Simulation summary

Task: estimate the r2SCAN+rVV10 result for a neutral Te vacancy in IrOsSbTeS2 in P21.
Answer: vacancy-induced change in total magnetic moment 0.00 μB

Q: What does DFT-r2SCAN give for LaCeTiO₅(0 0 1) in P2₁/m?
A: The surface formation energy is 0.44 J m⁻².

Task: estimate the DFT-r2SCAN result for CrFePt2 in I4/mmm.
Answer: mass per unit volume 14.57 g/cm³, formation energy ΔE_cp relative to the most competing phases 38 meV per atom, atomization energy per atom 5.25 eV atom⁻¹ and DOS at the Fermi level 0.84 per eV per atom

Q: What does DFT-HSE06 give for orthorhombic zinc silicon nitride in Pna2₁?
A: The calculated band-gap energy is 4.90 eV.

Q: What does DFT-r2SCAN give for TaGeAs in C2/m?
A: The B_0 is 126 GPa.

Task: estimate the r2SCAN+U+rVV10 result for Cr₄O₅F₂ in C222₁.
Answer: interlayer slip barrier per unit area 1.56 meV/Å^2

Q: What does DFT-HSE06 give for Nd2MgSiO6 in R-3 (remark: 4f levels left out)?
A: The calculated smallest direct gap is 6.01 eV and the calculated band gap with SOC is 5.81 eV.

Q: What does DFT-r2SCAN give for NiTa2O6 in P42/mnm?
A: The calculated band-gap energy is 2.78 eV.

Q: What does DFT-r2SCAN give for Zn₂BeO₃(1 0 0) in Imm2?
A: The ionization potential is 6.28 eV.

Task: estimate the DFT-r2SCAN result for Mg₃Ni₂(0 1 0) in Cmmm (nonmagnetic calculation).
Answer: WF 3.16 eV

Task: estimate the an estimate of Ce³⁺'s light (PBEsol ΔSCF and a learned potential's force constants, scaled to measurement) result for ordered LiBaMgAlGe₀.₅Si₀.₅N₄ in C2.
Answer: estimated E_em (Ce³⁺, 5d→4f) 2.09 eV

Task: estimate the DFT-r2SCAN result for the (100) surface of Cs8Pb7SnO12 in P21/m.
Answer: ionisation potential from a semi-local functional 3.23 eV and semilocal electron affinity χ = E_vac − E_C 0.61 eV

Q: What does r2SCAN+rVV10 give for ordered Cs₂Mg₀.₇₅Cd₂.₂₅TeS₃(1 0 2̄) in Pc?
A: The surface formation energy is 0.47 J m⁻².

Task: estimate the derived from HSE06, and from the study of a defect (r2SCAN, against HSE06's band edges, with one trapped carrier's self-interaction removed) result for B on C's site in KSc(CO3)2 in R-3.
Answer: energy separation between the dopant's acceptor level and the closer band edge 2.11 eV

Q: What does DFT-HSE06 give for BaGeSi₅N₈ in Cc?
A: The calculated smallest direct gap is 4.71 eV, the calculated band gap with SOC is 4.65 eV, the mass per unit volume is 4.18 g/cm³ and the formation energy ΔE_cp relative to the most competing phases is 17 meV per atom.

Task: estimate the DFT-r2SCAN result for EuAu2In4 in Pnma.
Answer: formation energy from the elements -0.52 eV atom⁻¹

Task: estimate the r2SCAN+rVV10 result for the neutral O vacancy in LiLa₂FeO₆ in R3̄ (in the oxygen-rich limit).
Answer: E_f 2.43 eV

Task: estimate the DFT-r2SCAN result for ScAg₃ in I4/mmm.
Answer: formation energy from the elements -0.19 eV atom⁻¹

Task: estimate the DFT-r2SCAN result for the (1 0 0) surface of domeykite (copper(I) arsenide).
Answer: surface formation energy 0.92 J m⁻²

Task: estimate the DFT-HSE06 result for SiB3 in Imma.
Answer: calculated smallest direct gap 2.18 eV, mass per unit volume 2.48 g/cm³ and formation energy ΔE_cp relative to the most competing phases -38 meV per atom
As measured, it has a band gap of 2.0 eV (diffuse reflectance) and a density of 2.52 g/cm³ (orthorhombic).

Q: What does DFT-r2SCAN give for Na₆MgScAl₃SnO₁₂ in C2?
A: The net magnetization is 0.00 μ_B/atom.

Task: estimate the DFT-r2SCAN result for PrAl₂N₃ in Cmc2₁ (remark: 4f moments left out).
Answer: net magnetization 0.00 μ_B/atom

Task: estimate the DFT-r2SCAN result for Hf₅Cd₂B₈ in P3̄m1.
Answer: Wulff-averaged surface energy 1.74 J m⁻², area fraction of the dominant facet family in the Wulff shape 54 %, degree of flatness of the equilibrium particle shape 2.6, elongation of the Wulff shape 1, ECS sphericity 0.80 and formation energy at a particle size of 5 nm -0.665 eV atom⁻¹

Q: What does the study of doping limits (r2SCAN, against HSE06's band edges) give for Li2Mg3Ge2Se8 in Pc?
A: The E_F − E_V at the p-type doping limit is 1.18 eV, the E_C − E_F at the n-type doping limit is 1.08 eV and the lower of the two doping limits, each measured into the gap from its band edge is 1.08 eV.